Computed values

Gd2CoAl4Si2 (I4/mmm) was studied in PBEsol, where its calculated density equals 5.582 g/cm^3, its mean nearest-neighbour (NN) spacing equals 2.592 Å, its cell length a equals 4.069 Å, its lattice parameter c equals 19.32 Å and its mean distance between the silicon site and the 9 closest atoms equals 2.838 Å. Experimentally, Gd2CoAl4Si2 (I4/mmm) has a = 4.11, c = 19.415 Å (295 K, powder X-ray diffraction).

Within PBEsol, Ir5Mn (Pm) (at 4 GPa) is found to have a calculated density of 20.82 g/cm^3, a mean nearest-neighbour (NN) spacing of 2.635 Å and a mean distance between the manganese site and the 12 closest atoms of 2.650 Å.

Li2CuPS4 (Pc) was studied in r2SCAN, where its calculated density equals 2.635 g/cm^3, its mean nearest-neighbour (NN) spacing equals 2.169 Å, its cell length a equals 6.116 Å, its unit-cell edge length b equals 6.357 Å, its lattice parameter c equals 9.799 Å and its angle between the a and c axes of the conventional cell equals 128.5 degrees.

Mg2LaTaO6 (R3) was studied in r2SCAN, where its calculated density equals 6.437 g/cm^3, its mean nearest-neighbour (NN) spacing equals 2.024 Å, its cell length a equals 5.384 Å, its lattice parameter c equals 14.32 Å and its mean distance between the lanthanum site and the 6 closest atoms equals 2.478 Å.

IrGe2 (Fm-3m) was studied in r2SCAN, where its calculated density equals 10.80 g/cm^3, its mean nearest-neighbour (NN) spacing equals 2.564 Å, its cell length a equals 5.921 Å and its mean distance between the germanium site and the 4 closest atoms equals 2.564 Å.

Within r2SCAN+rVV10, Zr3Sn2S3Se7 (P3m1) is found to have a calculated density of 5.106 g/cm^3, a mean nearest-neighbour (NN) spacing of 2.650 Å, a cell length a of 3.771 Å, a lattice parameter c of 30.64 Å and a mean distance between the zirconium site and the 6 closest atoms of 2.638 Å.

Y2ScAlO6 (C2/m) was studied in HSE06, where its calculated density equals 5.111 g/cm^3, its mean nearest-neighbour (NN) spacing equals 1.983 Å, its cell length a equals 9.324 Å, its unit-cell edge length b equals 5.383 Å, its lattice parameter c equals 5.374 Å and its angle between the a and c axes of the conventional cell equals 123.6 degrees.

Zr8Fe2InGa5 (I4/mmm) was studied in r2SCAN, where its calculated density equals 7.360 g/cm^3, its mean nearest-neighbour (NN) spacing equals 2.857 Å, its cell length a equals 4.330 Å, its lattice parameter c equals 31.41 Å and its first-shell ⟨d⟩ at the Zr site equals 3.059 Å.

CoRhAs2 (Pmn21) was studied in r2SCAN, where its calculated density equals 8.937 g/cm^3, its mean nearest-neighbour (NN) spacing equals 2.373 Å, its cell length a equals 3.539 Å, its unit-cell edge length b equals 5.488 Å, its lattice parameter c equals 5.963 Å and its minimum nearest-neighbour distance for Rh equals 2.357 Å.

Au3AsO6 (Cmmm) was studied in r2SCAN, where its calculated density equals 9.775 g/cm^3, its mean nearest-neighbour (NN) spacing equals 2.061 Å, its cell length a equals 7.009 Å, its unit-cell edge length b equals 10.33 Å, its lattice parameter c equals 3.575 Å and its mean distance between the arsenic site and the 8 closest atoms equals 2.354 Å.

Ti6Al2P (P-62m) was studied in r2SCAN, where its calculated density equals 4.237 g/cm^3, its mean nearest-neighbour (NN) spacing equals 2.613 Å, its cell length a equals 7.133 Å, its lattice parameter c equals 3.310 Å and its mean distance between the aluminum site and the 9 closest atoms equals 2.738 Å.

Within PBEsol, CrC (Fm-3m) (-1% isotropic strain within the (001) plane) is found to have a calculated density of 6.576 g/cm^3, a mean nearest-neighbour (NN) spacing of 1.996 Å, a minimum first-shell distance around C of 1.996 Å, a maximum first-shell bond length around carbon of 2.028 Å and a strain perpendicular to the (001) plane of 0.576 %.

RuAu5 (C2/m) was studied in r2SCAN, where its calculated density equals 17.81 g/cm^3, its angle between the a and c axes of the conventional cell equals 103.9 degrees and its mean distance between the ruthenium site and the 12 closest atoms equals 2.845 Å.

Mo4AgGeC2 (P-6m2) was studied in r2SCAN, where its calculated density equals 8.928 g/cm^3, its mean nearest-neighbour (NN) spacing equals 2.278 Å, its cell length a equals 3.110 Å, its lattice parameter c equals 13.06 Å and its mean distance between the silver site and the 12 closest atoms equals 3.033 Å.

Within PBEsol, Fe3Pd3Pt2 (Pmmm) is found to have a calculated density of 13.29 g/cm^3, a mean nearest-neighbour (NN) spacing of 2.645 Å, a cell length a of 3.802 Å, a unit-cell edge length b of 3.821 Å, a lattice parameter c of 7.541 Å and a mean distance between the platinum site and the 12 closest atoms of 2.686 Å.

ULa2O6 (P-3m1) was studied in r2SCAN, where its calculated density equals 7.780 g/cm^3, its mean nearest-neighbour (NN) spacing equals 2.234 Å, its cell length a equals 3.936 Å, its lattice parameter c equals 9.731 Å and its mean distance between the lanthanum site and the 7 closest atoms equals 2.489 Å.

Within PBEsol, AuCu3-type UAl3 is found to have a calculated density of 7.023 g/cm^3, a mean nearest-neighbour (NN) spacing of 2.987 Å, a cell length a of 4.225 Å and a mean distance between the aluminum site and the 12 closest atoms of 2.987 Å. As measured, UAl3 (Pm-3m) has a density of 6.8 g/cm³ (AuCu3 type, X-ray density) and a = 4.287 Å (cubic).

BeCdHgS3 (Cm) was studied in HSE06, where its calculated density equals 5.444 g/cm^3, its mean nearest-neighbour (NN) spacing equals 2.257 Å, its cell length a equals 13.00 Å, its unit-cell edge length b equals 3.853 Å, its lattice parameter c equals 5.652 Å and its angle between the a and c axes of the conventional cell equals 115.7 degrees.

La4In2O (I4/mmm) was studied in r2SCAN, where its calculated density equals 6.276 g/cm^3, its mean nearest-neighbour (NN) spacing equals 2.866 Å, its cell length a equals 4.928 Å, its lattice parameter c equals 17.46 Å and its mean distance between the indium site and the 9 closest atoms equals 3.468 Å.

MgCd2Sc6Ga3 (C2/m) was studied in r2SCAN, where its calculated density equals 4.974 g/cm^3, its mean nearest-neighbour (NN) spacing equals 2.943 Å, its cell length a equals 9.718 Å, its unit-cell edge length b equals 6.859 Å, its lattice parameter c equals 7.676 Å and its angle between the a and c axes of the conventional cell equals 108.2 degrees.

cubic perovskite TlNiF3 (Pm-3m) (-2% isotropic strain within the (110) plane) was studied in HSE06, where its calculated density equals 7.789 g/cm^3, its mean nearest-neighbour (NN) spacing equals 2.200 Å, its minimum first-shell distance around Ni equals 2.018 Å, its maximum first-shell bond length around nickel equals 2.057 Å and its strain perpendicular to the (110) plane equals 1.772 %.

Within PBEsol, RbBiSTe (R3m) is found to have a calculated density of 5.781 g/cm^3, a mean nearest-neighbour (NN) spacing of 3.036 Å, a cell length a of 4.320 Å, a lattice parameter c of 24.21 Å and a mean distance between the rubidium site and the 6 closest atoms of 3.460 Å.

Within r2SCAN, Mo2Pd2GeSi (Pmc2_1) is found to have a calculated density of 9.553 g/cm^3, a mean nearest-neighbour (NN) spacing of 2.453 Å, a cell length a of 3.946 Å, a unit-cell edge length b of 7.398 Å, a lattice parameter c of 6.019 Å and a mean distance between the molybdenum site and the 13 closest atoms of 2.876 Å.

Y2Ag5Si2 (P4/mmm) was studied in r2SCAN, where its calculated density equals 7.360 g/cm^3, its mean nearest-neighbour (NN) spacing equals 2.673 Å, its cell length a equals 4.188 Å, its lattice parameter c equals 9.947 Å and its first-shell ⟨d⟩ at the Ag site equals 2.873 Å.

Hf3CdC2 (P6_3/mmc) was studied in r2SCAN, where its calculated density equals 11.74 g/cm^3, its mean nearest-neighbour (NN) spacing equals 2.402 Å, its cell length a equals 3.288 Å, its lattice parameter c equals 20.30 Å and its mean distance between the cadmium site and the 12 closest atoms equals 3.225 Å.

Within r2SCAN+rVV10, ZrS2O8 (C2/m) is found to have a calculated density of 3.429 g/cm^3, a mean nearest-neighbour (NN) spacing of 1.524 Å, a cell length a of 9.643 Å, a unit-cell edge length b of 5.914 Å, a lattice parameter c of 4.936 Å and an angle between the a and c axes of the conventional cell of 102.9 degrees. Experiment gives ZrS2O8 (α, Pnma) a density of 3.71 g/cm³ (single crystal, direct density measurement).

anatase TiO2 was studied in r2SCAN+D3(BJ), where its calculated density equals 3.890 g/cm^3, its mean nearest-neighbour (NN) spacing equals 1.933 Å, its cell length a equals 3.782 Å, its lattice parameter c equals 9.533 Å and its mean distance between the titanium site and the 4 closest atoms equals 1.933 Å. In experiments on it, the density is 3.893 g/cm³ (anatase, 298 K, X-ray diffraction) and a = 3.784, c = 9.507 Å (anatase).

Within r2SCAN, NbAg3 (P4/nmm) is found to have a calculated density of 9.924 g/cm^3, a mean nearest-neighbour (NN) spacing of 2.838 Å, a cell length a of 2.838 Å, a lattice parameter c of 17.30 Å and a mean distance between the niobium site and the 12 closest atoms of 2.952 Å.

Au2CdGeTe4 (Amm2) was studied in r2SCAN, where its calculated density equals 7.117 g/cm^3 and its mean nearest-neighbour (NN) spacing equals 2.699 Å.

Ti4GaC2O (P-6m2) was studied in r2SCAN, where its calculated density equals 5.321 g/cm^3, its mean nearest-neighbour (NN) spacing equals 2.203 Å, its cell length a equals 3.027 Å, its lattice parameter c equals 11.85 Å and its mean distance between the oxygen site and the 6 closest atoms equals 2.248 Å.

Mg2MoN3 (C2/c) was studied in r2SCAN, where its calculated density equals 4.395 g/cm^3, its mean nearest-neighbour (NN) spacing equals 1.976 Å, its cell length a equals 9.536 Å, its unit-cell edge length b equals 6.142 Å, its lattice parameter c equals 5.440 Å and its angle between the a and c axes of the conventional cell equals 117.7 degrees.

AlPb2TaO6 (Fm-3m) was studied in PBEsol, where its calculated density equals 9.947 g/cm^3, its mean nearest-neighbour (NN) spacing equals 2.100 Å, its cell length a equals 7.828 Å and its mean distance between the aluminum site and the 6 closest atoms equals 1.925 Å.